Simulation summary

1. B2 CoGa (space group Pm3̄m), +3% (110) biaxial strain: SevenNet-0 (machine-learned potential) V/N 12.3 A^3/atom; vs measured: unstrained CoGa (Pm-3m): volume 11.92 Å³/atom (diffraction)
2. PtCu₆ (space group R3̄m), P = 5 GPa: PET-OMAD-S (machine-learned potential) V/N 11.8 A^3/atom
3. B2 CoAl: GGA-PBE V/N 11.6 A^3/atom
4. C15 TiCo₂ (space group Fd3̄m): PET-OMat-S (machine-learned potential) V/N 12.2 A^3/atom; vs measured: volume 12.55 Å³/atom (diffraction)
5. Co₂PdPtNi₂ (space group P3m1), uniaxial [0001] strain of +1.6%: GGA-PBEsol V/N 12.3 A^3/atom
6. PbZnO2 (space group P3m1), at 0.5 GPa: GGA-PBE V/N 16.6 A^3/atom
7. KLaHfNbO₆ (space group F4̄3m), P = 1.5 GPa: PET-MAD-S 1.6 (machine-learned potential) V/N 13.3 A^3/atom
8. ordered Mg₀.₅Zn₀.₅S (space group Cm), +2.4% (001) biaxial strain: r²SCAN V/N 21.7 A^3/atom
9. Sr₄Pb₃ (space group I4̄3d): PET-OMat-S (machine-learned potential) V/N 38.4 A^3/atom
10. CuAlS₂ (space group P6₃/mmc): GGA-PBEsol V/N 18.2 A^3/atom; vs measured: CuAlS2 (I-42d): volume 18.57 Å³/atom (diffraction)
11. zinc-blende AlP (space group F-43m): DFT-LDA V/N 20.2 A^3/atom
12. SnO2 (space group I4/m), -1.6% uniaxial strain along [001]: vdW-DF-cx V/N 15.6 A^3/atom; vs measured: unstrained SnO2 (P42/mnm): volume 11.97 Å³/atom (diffraction)
13. Sb4Se3Te3 (space group C2/m), at 6 GPa: MACE-MPA-0+D3(BJ) (machine-learned potential) V/N 26.0 A^3/atom
14. Pt (space group Fm3̄m): GGA-PBE V/N 15.6 A^3/atom; vs measured: volume 15.09 Å³/atom (diffraction)
15. ordered Mg₀.₂₅Zn₀.₇₅S (space group Pmc2₁): SevenNet-l3i5+D3(BJ) (machine-learned potential) V/N 20.2 A^3/atom
16. Mg₂In₃As₃ (space group P4mm): MACE-MPA-0 (machine-learned potential) V/N 22.8 A^3/atom
17. AlScSi2O7 (space group C2): GGA-PBE V/N 10.7 A^3/atom
18. CsSrF₃ (space group R3̄c): GGA-PBEsol V/N 21.0 A^3/atom
19. B2 MgSc (space group Pm3̄m): GGA-PBE V/N 23.2 A^3/atom
20. NbPtSe₄ (space group P2/m), P = 6 GPa: PBE+D3(BJ) V/N 19.3 A^3/atom
21. ordered Cd₀.₅Zn₀.₅Ge₂O₅ (space group Amm2), -2.4% (001) biaxial strain: GGA-PBEsol V/N 11.1 A^3/atom
22. PtNi₂ (space group P2₁/m), ferromagnetic order: GGA-PBE V/N 12.7 A^3/atom
23. Nb₃CrN₄ (space group Imm2), -1% (010) biaxial strain: GGA-PBEsol V/N 9.9 A^3/atom
24. Sr₂HfSnO₆ (space group P4/mmm), P = 6 GPa: DFT-LDA V/N 12.9 A^3/atom
25. B2 MgAu (space group Pm-3m): r2SCAN+D4 V/N 17.2 A^3/atom; vs measured: volume 17.31 Å³/atom (diffraction)
26. ordered SnS₀.₂₅Se₀.₂₅Te₀.₅ (space group C2/m): DFT-LDA V/N 27.2 A^3/atom
27. ordered AlAs₀.₈₇₅Sb₀.₁₂₅ (space group Pm), uniaxial [010] strain of -1.2%: MACE-MPA-0 (machine-learned potential) V/N 24.0 A^3/atom
28. ordered Sn₀.₅Ge₀.₅Pb₃ (space group P4̄2m): r²SCAN V/N 38.5 A^3/atom
29. ordered Cd₀.₂Hg₀.₈Se (space group I4̄m2): PBE+D3(BJ) V/N 29.6 A^3/atom
30. W7Mo (space group P-4m2): PET-OMat-S (machine-learned potential) V/N 16.4 A^3/atom
31. MnFe₂Ni₉ (space group Cmmm), -1% (001) biaxial strain: MEAM (force field) V/N 11.2 A^3/atom
32. cubic Sr₂MgWO₆: SevenNet-l3i5 (machine-learned potential) V/N 12.9 A^3/atom